Calculated properties

| Formula | Symmetry | Case | experiment | Functional | Result |
|---|---|---|---|---|---|
| Ag3AuCd2O8 | P-1 | -3.6% biaxial strain in the (010) plane, other dimensions held | - | HSE | calculated minimum direct energy gap 2.164 eV |
| Cu2CrSe4 | I-42m | +1% uniaxial strain along [001] | - | r²SCAN+rVV10 | calculated minimum direct energy gap 0.443 eV |
| SrIn2S4 | I422 | - | - | HSE | calculated minimum direct energy gap 3.402 eV; Voigt–Reuss–Hill shear modulus 17.82 GPa; E_VRH 44.86 GPa; elastic tensor component C11 47.67 GPa; elastic tensor component C12 18.51 GPa; elastic tensor component C13 12.66 GPa |
| C14H14B2N2O12Pt | P-1, triclinic | - | - | DSH | calculated minimum direct energy gap 5.395 eV |
| C9H7N5 | P-1, triclinic | under an applied pressure of 1.5 GPa | - | DFT-LDA | calculated minimum direct energy gap 3.575 eV |
| alpha-AgGaO2 | - | +2.25% biaxial strain parallel to (0001), zero out-of-plane strain | unstrained AgGaO2 (Pna21): band gap = 2.2 eV (powder) | HSE | calculated minimum direct energy gap 3.326 eV; strain energy 11.76 meV per atom; avg. in-plane stress (+ = tension) 6.848 GPa |
| delafossite AgAlO2 | R-3m | -2.4% uniaxial strain along [1-100] | - | SOGGA11 | calculated minimum direct energy gap 2.840 eV |
| KInTe | Cmcm, orthorhombic | - | - | CAM-B3LYP | calculated minimum direct energy gap 2.518 eV |
| CaGe2O5 | P-1 | -2.25% biaxial strain in the (001) plane | - | M06 | calculated minimum direct energy gap 5.592 eV |
| CsSrCO3F | P-6m2, hexagonal | under biaxial strain of -2% in the (11-20) plane | - | HSE | calculated minimum direct energy gap 6.088 eV; strain energy 4.495 meV per atom; avg. in-plane stress (+ = tension) -1.867 GPa |
| MgCd3Zn2S6 | P3m1 | -2% biaxial strain in the (11-20) plane | - | HSE | calculated minimum direct energy gap 2.530 eV; hole effective mass m_h* harmonically averaged over directions 0.604 m0; strain energy 5.891 meV per atom; avg. in-plane stress (+ = tension) -1.865 GPa |
| C4H5N3O2 | P1, triclinic | - | - | RS-DDH | calculated minimum direct energy gap 4.699 eV |
| CH3N3O2Se | P-1, triclinic | +1.6% biaxial strain parallel to (010), zero out-of-plane strain | - | HISS | calculated minimum direct energy gap 5.875 eV |
| Hf2SnSSe5 | P3m1, trigonal | under biaxial strain of +2% in the (0001) plane | - | HSE06+D3 | calculated minimum direct energy gap 1.903 eV; hole effective mass m_h* harmonically averaged over directions 0.306 m0; strain energy 9.087 meV per atom; avg. in-plane stress (+ = tension) 2.672 GPa |
| ε-InSe | P-6m2, hexagonal | uniaxial strain ε = +1.2% along [11-20] | unstrained InSe (P-6m2): band gap = 1.31 eV (4 K, near-band-edge photoluminescence peak) | HSE12s | calculated minimum direct energy gap 1.172 eV |
| Cs4AuH3 | Fmmm, orthorhombic | - | - | MS0 | calculated minimum direct energy gap 2.086 eV |
| C5H5FIN | P21/m | - | - | DD-RSH-CAM | calculated minimum direct energy gap 4.722 eV |
| ZnGaAsS | R3m | -0.8% biaxial strain in the (0001) plane | - | r²SCANh | calculated minimum direct energy gap 1.950 eV |
| SnAl2O4 | Cmcm, orthorhombic | - | - | DFT-LDA | calculated minimum direct energy gap 2.042 eV |
| C18H12N6NiS4 | P-1, triclinic | under an applied pressure of 3 GPa | - | r²SCAN+D3(BJ) | calculated minimum direct energy gap 1.203 eV |
| BaSr3Ca4Bi4S2 | Amm2 | - | - | GGA-PBEsol | calculated minimum direct energy gap 0.788 eV |
| InTe | - | sheet, on the lattice of InSe | - | revTPSS | calculated minimum direct energy gap 1.938 eV |
| Sc2PSbO8 | Cmmm, orthorhombic | - | - | HSE | calculated minimum direct energy gap 2.883 eV |
| InGa6P7 | R3m, rhombohedral | - | - | r²SCAN | calculated minimum direct energy gap 1.532 eV |